Computed values

In experiments on RuO2 (P42/mnm), the volume is 10.45 Å³/atom (diffraction). With r²SCAN, we obtain for RuO<sub>2</sub> (space group Pa-3) a volume of 9 Å³/atom.

With r²SCAN+rVV10, we obtain for La2SnCl2 (space group R-3m) a volume of 32 Å³/atom.

Calculations on WCs<sub>2</sub>O<sub>4</sub> (space group C2/m) with HSE yield a volume of 24 Å³/atom.

Calculations on AuSrSi (space group P6<sub>3</sub>/mmc) with r²SCAN yield a volume of 25 Å³/atom.

With r²SCAN, we obtain for Mn6Ru2Au (space group I4/mmm) a volume of 14 Å³/atom.

With r²SCAN, we obtain for Ti<sub>2</sub>LiSi<sub>2</sub> (space group P4/mbm) a volume of 15 Å³/atom.

Calculations on Cs2LiAlF6 (space group Fm-3m) with r²SCAN yield a volume of 15 Å³/atom.

With r²SCAN, we obtain for Ni<sub>5</sub>Sc<sub>2</sub>Y<sub>3</sub>Sb<sub>5</sub> (space group Imm2) a volume of 20 Å³/atom.

With GGA-PBE, we obtain for Pt<sub>2</sub>FeMn (space group P4/mmm) a volume of 14 Å³/atom.

With r²SCAN+U, we obtain for WHoBa<sub>2</sub>O<sub>6</sub> (space group I4/mmm) a volume of 15 Å³/atom.

Calculations on Rb₂LiP (space group Cmcm) with LAK yield a volume of 31 Å³/atom.

Calculations on MnCs<sub>2</sub>Cl<sub>6</sub> (space group Fm-3m) with r²SCAN+U+rVV10 yield a volume of 29 Å³/atom.

Calculations on Mo<sub>2</sub>NbTe<sub>5</sub>I (space group R3m) with r²SCAN+rVV10 yield a volume of 26 Å³/atom.

Calculations on Mn<sub>3</sub>Na<sub>2</sub>CsAs<sub>3</sub> (space group P4/nmm) with r²SCAN yield a volume of 25 Å³/atom.

With r²SCAN, we obtain for Ni<sub>2</sub>Mg<sub>3</sub>La<sub>12</sub> (space group I4/mmm) a volume of 32 Å³/atom.

Calculations on TlCdAu<sub>4</sub>Rb<sub>4</sub> (space group C2/m) with r²SCAN yield a volume of 36 Å³/atom.